Calculated properties

According to r2SCAN, NaCoBa2N [P4/mmm] has a V/N of 25.2 Å³/atom.
According to PBEsol+DMFT, the V_Ta⁰ defect in BiPd6Ta [P4/mmm] (supercell of 32 atoms) has a largest persistent d-electron local moment in the paramagnet of 0.018 μB and a largest instantaneous d-shell moment m_inst of 0.742 μB.
At the PBEsol level, a (110) film of CoV (about 10 Å thick) shows a density of states within about 0.2 eV of the Fermi energy of 1.126 states/eV per atom, a spin polarisation near the Fermi level of 45.94 % and a largest local spin magnetic moment μ_spin of 1.250 μB.
According to PBEsol, the V_O⁰ defect (site 1 of 2) in GaNi2GeO6 [R3] (40-atom supercell, referenced to the pure elements) has an energy of formation of 3.26 eV.
According to r2SCAN+rVV10, MgSrGe3 [Cmcm] has a density of states within about 0.2 eV of the Fermi energy of 0.293 states/eV per atom.
According to r2SCAN, the V_Ag⁰ defect (site 4 of 4) in AlAg [I4mm] (supercell of 24 atoms) has an average displacement of first-nearest-neighbor atoms away from the defect site of -0.035 Å and a greatest distance moved by any host atom of 0.158 Å.
According to HSE06, RhSrGe3 [I4mm] has a calculated Eg of 0.00 eV.
According to HSE06, a (11-20) film of Mg2YAs2 (about 11 Å thick (on the ordered crystal's own axes), with Cd for the outermost Mg) has a work function of 3.97 eV.
At the BEEF-vdW level, the Sn_Nb defect (3-fold site) in CuNb2CS2 [P3m1] (1 in every 8 substituted) (remark: doubtful: it includes the strain energy of another functional's geometry) shows a ΔE_sub of 4.79 eV.
At the BEEF-vdW level, a (010) film of Sr4RhAg (about 14 Å thick (on the ordered crystal's own axes), with La for the outermost Sr) shows a work function of 3.04 eV.
At the r2SCAN+rVV10 level, the V_S⁰ defect (site 4 of 4) in CaGe3S4 [Pm] (32-atom supercell, referenced to the pure elements) (remark: doubtful: it includes the strain energy of another functional's geometry) shows an energy of formation of 1.81 eV.
At the HLE16 level, a (001)-oriented tetragonal TcCsO4 surface (t_film = 13.9 Å) shows a CBM depth below vacuum of 5.61 eV.
At the PET-OMAD-S (machine-learned potential) level, zircon VScO4 shows a V/N of 11.6 Å³/atom. In experiments on VScO4 (I41/amd), the volume is 11.72 Å³/atom (diffraction).
According to r2SCAN, a neutral Mn interstitial in CoMnO3 [R-3] (40-atom cell) has a total spin magnetic moment of the cell of 4.999 μB and a largest local spin magnetic moment μ_spin of 3.478 μB.
At the HISS level, a (100)-oriented AlGa4N3P2 surface [C2] (t_film = 15.4 Å) shows a calculated minimum direct band gap of 1.570 eV.
According to AM05, the In_Cd defect (site 1 of 2) in HgCd3Se2Te2 [Amm2] (16.7% In doping) has a calculated E_LUMO − E_HOMO of 0.000 eV.
According to HISS, the V_Sn⁰ defect in Sn2PdZr6 [P31m] (supercell of 27 atoms) has a density of states within about 0.4 eV of the Fermi energy of 0.687 states/eV per atom.
At the MEAM (force field) level, Ni5Pd [P-62m] shows a lowest optical phonon frequency at Γ (imaginary shown as negative) of 142.5 cm-1.
According to LDA, the As_Ge defect in Fe2YGe2 [I4/mmm] (25% As doping) has a density of states within about 0.4 eV of the Fermi energy of 0.912 states/eV per atom, a total spin magnetic moment of the cell of 0.000 μB, a largest local spin magnetic moment μ_spin of 0.000 μB and a spin polarisation near the Fermi level of -8.48 %.
According to TM, Fe substituting for In (next to 2 N and 2 P) in In3NP2 [I-4m2] (1 in 15) has a calculated E_LUMO − E_HOMO of 0.000 eV.
At the r2SCAN+rVV10 level, the (110) surface of Pd3Zn2O8 [C2/m] (10.0 Å film) shows a CBM depth below vacuum of 6.37 eV.
According to PBEsol, the (0001) surface of Cu3In [P63/mmc] (10.7 Å film) has a density of states within about 0.2 eV of the Fermi energy of 0.356 states/eV per atom.
According to HSE06, the V_Si⁰ defect (site 4 of 7) in Sn5Si7 [Pmm2] (tin-rich, 24 atoms/cell) (remark: doubtful: it includes the strain energy of another functional's geometry) has an energy of formation of 3.00 eV.
According to HISS+SOC, a (100)-oriented Zn2CdSTe2 surface [Imm2] (t_film = 12.6 Å) has a calculated Eg of 2.41 eV.